Simulation summary

SevenNet-l3i5+D3(BJ) (machine-learned potential) gives Li<sub>2</sub>MgTa<sub>2</sub>O<sub>7</sub> [No. 139] a lowest optical phonon at the zone centre (negative if imaginary) of -238.8 cm⁻¹.
Buckingham (force field) predicts that rutile TiO<sub>2</sub> [No. 136] (+3% axial strain in the [110] direction) has a volume of 10.3 Å³ per atom. Experiment gives unstrained TiO2 (P42/mnm) a volume of 10.41 Å³/atom (diffraction).
PET-OMat-S (machine-learned potential) predicts that CrNbHfN<sub>3</sub> [No. 156] (remark: not the ground state) has a formation energy of -1.07 eV per atom.
HSE gives a two-dimensional (2D) nanosheet of Sc<sub>2</sub>Se<sub>2</sub>Te a calculated smallest direct gap of 1.962 eV.
GGA-PBE gives ScGaAlN3 [P3m1] a mean electron effective mass of 0.28 electron masses.
GGA-PBEsol gives PdPtSn8 [C222] (-1.5% uniaxial strain along [100]) a density of states within about 0.2 eV of the Fermi level of 0.363 states/eV per atom, an energy relative to the unstrained cell of 1.716 meV/atom and a uniaxial stress, positive in tension of -1.489 GPa.
PBE+D3(BJ) predicts that NbWS<sub>4</sub> [No. 187] (-1% (0001) biaxial strain) has a volume of 17.7 Å³ per atom.
GGA-PBEsol predicts that a two-dimensional (2D) nanosheet of Mn<sub>2</sub>AsPS<sub>6</sub> (remark: doubtful) has an electron affinity of 4.66 eV.
GGA-PBEsol gives Pd<sub>2</sub>B [No. 140] a formation energy of -0.15 eV per atom.
SevenNet-l3i5 (machine-learned potential) gives Re<sub>3</sub>Mn<sub>3</sub>In<sub>2</sub>C<sub>2</sub> [No. 99] (+1% (110) biaxial strain) (remark: not the ground state) a volume of 13.7 Å³ per atom.
GGA-PBEsol predicts that HfZr<sub>2</sub>SiO<sub>8</sub> [No. 82] has a lattice constant a of 4.940 Å, a lattice constant c of 10.37 Å, a density of 6.782 g/cm³ and a mean distance to the nearest neighbour of 1.882 Å.
GGA-PBEsol predicts that GeSn<sub>2</sub>C<sub>3</sub> [No. 12] has a density of states within about 0.4 eV of the Fermi level of 0.300 states/eV per atom.
GGA-PBE gives AuInSe<sub>2</sub> [No. 156] a density of states within about 0.2 eV of the Fermi level of 0.181 states/eV per atom.
GGA-PBEsol predicts that HfZr<sub>2</sub>CrF<sub>12</sub> [No. 166] (+3.6% biaxial strain in (0001), no Poisson relaxation) (remark: doubtful) has a net magnetic moment of 0.29 μB per atom.
PET-OMAD-S (machine-learned potential) gives PbHfO<sub>3</sub> [No. 99] (using the PbTiO<sub>3</sub> cell parameters) (remark: without LO-TO splitting) a highest zone-center phonon frequency of 713 cm⁻¹.
revPBE gives half-Heusler YPtBi (-4.5% (111) biaxial strain) a lowest optical phonon at the zone centre (negative if imaginary) of 102.7 cm⁻¹.
HSE gives a sheet of As (+3% uniaxial strain in its plane, at right angles to a shortest lattice vector) an ionization potential of 4.50 eV.
SevenNet-l3i5 (machine-learned potential) predicts that Hf<sub>2</sub>Zr<sub>3</sub>O<sub>10</sub> [No. 166] has a formation energy of -3.35 eV per atom.
r²SCAN gives YTaO4 [P-4m2] a calculated band gap of 2.82 eV. Experiment gives YTaO4 (phase not stated) an optical gap of 5.1 eV (undoped, absorption and luminescence spectra).
GGA-PBEsol predicts that La2LuAlO6 [Pm] (remark: doubtful) has a hole mass (harmonic mean over directions) of 2.196 m_e.
GGA-PBE predicts that Hf<sub>2</sub>CN [No. 166] has a density of states within about 0.2 eV of the Fermi level of 0.225 states/eV per atom.
LDA gives PbGeO<sub>2</sub> [No. 36] a mean electron effective mass of 0.31 electron masses.
PBE0@PBE gives Ge<sub>4</sub>SSe<sub>2</sub>Te [No. 6] (ε = +1.5% along [100], all other strain components zero) a calculated smallest direct gap of 1.964 eV.
rev-vdW-DF2 predicts that Na2H6SeSO10 [P1] (remark: doubtful) has a hole mass (harmonic mean over directions) of 7.978 m_e.